| compound | symmetry | system | experimental value | functional | remark | result |
|---|---|---|---|---|---|---|
| ordered In$_{0.5}$Al$_{0.5}$Te | C2/m | - | - | HSE06 | without LO-TO splitting | maximum zone-center phonon frequency (no LO-TO splitting) 359 1/cm |
| Ni$_{2}$Pt$_{7}$ | P$\bar{3}$1m | +2.4% equibiaxial strain in (11$\bar{2}$0) | - | PBEsol | - | V/N 14.6 Å³/atom |
| ordered In$_{0.5}$Ga$_{0.25}$Al$_{0.25}$P | P$\bar{4}$m2 | - | - | PET-OMAD-S (machine-learned potential) | without LO-TO splitting | maximum zone-center phonon frequency (no LO-TO splitting) 420 1/cm |
| FeO | Cmcm | - | FeO (Fm-3m): ordered moment 4.03 μB (for Fe, for the composition Fe₀.₉₉O, at 8 K, by neutron diffraction, on a powder) | r²SCAN | - | highest spin moment of any atom 3.410 Bohr magnetons |
| Ba$_{2}$Zn$_{2}$SiPb | P$\bar{6}$m2 | +0.75% [1$\bar{1}$00]/[11$\bar{2}$0] shear strain | - | HSE06 | - | lowest zone-centre optic mode frequency (negative when imaginary) 50.48 1/cm |
| RuLaSi | P4/nmm | - | - | PBEsol | - | E$_{form}$ -0.80 eV per atom |
| HfPtCuSi2 | I-4m2 | - | - | r²SCAN | - | mean density of states in a window of roughly ±0.2 eV centred on E$_{F}$ 0.227 states/eV per atom |
| MgRbAs | P4/nmm | - | - | TASK | - | orientationally averaged effective hole mass (harmonic average) 0.756 m₀ |
| Ag$_{2}$V$_{3}$ | I4/mmm | - | - | rev-vdW-DF2 | doubtful: it includes the strain energy of another functional's geometry | E$_{form}$ 0.14 eV per atom |
| InGa2Al2N5 | Imm2 | - | - | r²SCAN+D3(BJ)-ATM+SOC | - | computed band gap 2.26 eV |
| Ag2ZnIn | R3m | - | - | r²SCAN | - | V/N 19.4 Å³/atom |
| Ga$_{4}$CdP$_{4}$Se | R3m | - | - | M06-2X | - | computed band gap 4.52 eV |
| PdSi$_{2}$ | Fm$\bar{3}$m | - | - | r²SCAN+rVV10 | - | mean density of states in a window of roughly ±0.4 eV centred on E$_{F}$ 0.271 states/eV per atom |
| Pt$_{2}$Ir$_{2}$Sr$_{4}$C$_{3}$N | Fmmm | - | - | HSE06 | - | E$_{form}$ -0.32 eV per atom |
| ZnBeS$_{2}$ | Pmn2$_{1}$ | - | - | PBEsol | doubtful | orientationally averaged effective hole mass (harmonic average) 0.712 m₀ |
| InNiSn | P42/mmc | - | - | HSE06 | - | E$_{form}$ -0.09 eV per atom |